Calculated properties

According to r²SCAN+rVV10, monoclinic BCuMgO$_{3}$ [#11] has a net moment of 0.00 μB per atom. According to HSE06, orthorhombic I$_{2}$N$_{2}$ThZr [#59] has a calculated least direct gap of 1.77 eV and a calculated band gap with spin-orbit coupling of 1.51 eV. At the r2SCAN level, rhombohedral Bi$_{2}$Se$_{4}$Sn [#160] shows a density of 6.60 g/cm³, an energy above competing phases of 29 meV/atom and a cohesive energy of 2.97 eV/atom. At the r2SCAN level, tetragonal AsN$_{2}$Rb [#122] shows a density of 5.04 g/cm³, an energy above competing phases of 370 meV/atom and a cohesive energy of 3.22 eV/atom. At the HSE06 level, monoclinic HgRbS$_{3}$Y [#11] shows a calculated band gap of 2.74 eV. According to r²SCAN+rVV10, rhombohedral BK$_{2}$NaP$_{2}$ [#166] has a volume of 25.7 Å³ per atom. Experiment gives BK2NaP2 (C2/m) a volume of 27.16 Å³/atom (diffraction). At the r²SCAN+rVV10 level, rhombohedral Bi$_{2}$MnTe$_{4}$ [#166] shows a volume of 32.0 Å³ per atom. When Bi2MnTe4 (R-3m) is measured, the volume is 31.69 Å³/atom (diffraction). According to r2SCAN, antifluorite K2O [Fm-3m] has an electronic permittivity by r2SCAN of 2.93. At the r²SCAN, of the electrons alone, at long wavelengths level, tetragonal Ba$_{2}$Se$_{4}$Zr [#139] shows a birefringence of 0.223 and a refractive index of 2.766. According to r²SCAN+rVV10, monoclinic BaNa$_{2}$P$_{2}$Rb$_{2}$ [#11] has a net moment of 0.00 μB per atom. According to r2SCAN, hexagonal As$_{2}$LiPd$_{2}$Th [#194] has a density of 9.13 g/cm³, a cohesive energy of 4.56 eV/atom and a states at Fermi level of 0.331 per eV per atom. At the r2SCAN level, LaYAu2 [Amm2] shows a net moment of 0.00 μB per atom. According to r2SCAN, CaZnAsI [P-3m1] has a holes' distance to the next band at their edge of 0.00 eV, an electrons' least distance to the next band, among the states near their edge of 1.05 eV, a holes' least distance to the next band, among the states near their edge of 0.00 eV and a mean hole mass within the layers in r2SCAN of 0.49 mₑ. At the r2SCAN level, Zr3NbGa2 [P-3m1] shows a volume of 19.1 Å³ per atom. At the r2SCAN level, rhombohedral Li$_{3}$S$_{3}$Sb [#160] shows a density of 2.83 g/cm³, an energy above competing phases of 39 meV/atom and a cohesive energy of 3.37 eV/atom. According to r2SCAN, monoclinic H$_{4}$LaNO$_{8}$S$_{2}$ [#11] has a density of 3.26 g/cm³, an energy above competing phases of -15 meV/atom and a cohesive energy of 4.59 eV/atom. At the r2SCAN level, orthorhombic Mg$_{2}$PdPt$_{4}$Zn$_{3}$ [#25] shows an energy of formation of -0.74 eV per atom. At the r2SCAN level, ilmenite KO$_{3}$Sb shows an energy of formation of -1.78 eV per atom. According to r2SCAN, trigonal Nb$_{2}$O$_{6}$Sn [#147] has a net moment of 0.00 μB per atom. According to r2SCAN, orthorhombic AgK$_{2}$NbO$_{4}$ [#38] has a volume of 16.9 Å³ per atom. At the PBEsol level, orthorhombic C$_{2}$Cs$_{2}$N$_{7}$Na$_{3}$ [#42] shows a net moment of 0.00 μB per atom. At the r2SCAN level, rhombohedral Cu$_{4}$KP$_{2}$ [#166] shows an energy of formation of -0.26 eV per atom. At the PBE level, rhombohedral Al$_{2}$P$_{2}$Sr [#166] shows a volume of 23.1 Å³ per atom. At the LDA level, monoclinic Cl$_{5}$KS [#5] shows a depth of absorption at 30.4 nm by TDDFT of 137.1 nm, a depth of absorption at 58.4 nm by TDDFT of 10.1 nm, a reflectance at 30.4 nm by TDDFT of 0.44 %, a reflectance at 58.4 nm by TDDFT of 7.6 % and a depth of absorption at 30.4 nm over that at 58.4 nm of 13.5. According to r²SCAN, of the electrons alone, at long wavelengths, rhombohedral AsF$_{6}$K [#148] has a birefringence of 0.001 and a refractive index of 1.383. At the r²SCAN+rVV10 level, orthorhombic Br$_{4}$Cu$_{3}$Rb [#23] (remark: without LO-TO splitting) shows a top optical phonon of 291 cm⁻¹. At the phonons alone in PBEsol, at 300 K level, MAX-phase InNZr$_{2}$ shows a mean free path of electrons at 300 K of 7.8 nm. According to an independent-particle absorption spectrum (r²SCAN, shifted to HSE06's gap), ThSeS [Pnma] (gap: HSE06, wavelength: 589, thickness: 500) has a calculated height of the onset of absorption above the band gap of 1.09 eV, a spread of the onset of absorption between polarisations of 0.21 eV, an absorption coefficient at 589 nm of 0.09 per μm, a limiting solar efficiency of a film 500 nm thick of 8.0 %, a refractive index at 589 nm of 3.30 and a birefringence at 589 nm of 0.101. According to r²SCAN+rVV10, orthorhombic Ca$_{3}$In$_{2}$P$_{4}$ [#58] has an energy of formation of -1.02 eV per atom. According to r²SCAN+rVV10, orthorhombic AlLu [#63] has a largest atomic moment of 0.13 μB, a magnetisation of 0.09 T, a size of the spin polarisation at Fermi level of 21 % and a lead of parallel spins over the best other order of 12 meV per magnetic atom. According to r²SCAN+U, monoclinic Li$_{4}$O$_{5}$W [#12] has a net moment of 0.00 μB per atom. According to r2SCAN, monoclinic CrMn$_{2}$P$_{12}$ [#15] has a density of 4.19 g/cm³, an energy above competing phases of 70 meV/atom and a cohesive energy of 3.64 eV/atom.